DFT results

| crystal | space group | system | functional | result | experiment |
|---|---|---|---|---|---|
| ZrSnSSe₃ | No. 156 | - | DFT (LDA) | V/N 23.4 Å³/atom | - |
| Cu₃Sn₂Sb₂ | No. 8 | - | DFT-PBEsol | average DOS within approximately ±0.2 eV of the Fermi level 0.376 states/eV per atom | - |
| Mo₂S₃Se | No. 31 | (010) biaxial strain, ε = +3% | r²SCAN+rVV10 | theoretical energy gap 0.34 eV | Mo2S3Se (alloy, P63/mmc): optical gap 1.79 eV (1 layer, photoluminescence) |
| BiSbSe₂Te | - | freestanding sheet | HSE06@PBE | CBM depth below vacuum 4.62 eV | - |
| HfWS5 | I4mm | at 2 GPa | DFT-PBE | dilatation ΔV/V -3.997 % | - |
| Pt₃In₃Sn₂ | No. 25 | (100) biaxial strain, ε = -0.5% | MACE-MPA-0 (machine-learned potential) | V/N 22.9 Å³/atom | - |
| CuGaO₂ | No. 160 | uniaxial ε_[112̄0] = +2.25%, ε_⊥ = 0 | DFT-PBEsol | average DOS within approximately ±0.2 eV of the Fermi level 0.353 states/eV per atom; strain energy 3.464 meV per atom; tension-positive uniaxial stress 4.184 GPa | - |
| Cd₂SSe | No. 8 | - | DFT-PBE | electron band mass 0.09 mₑ | - |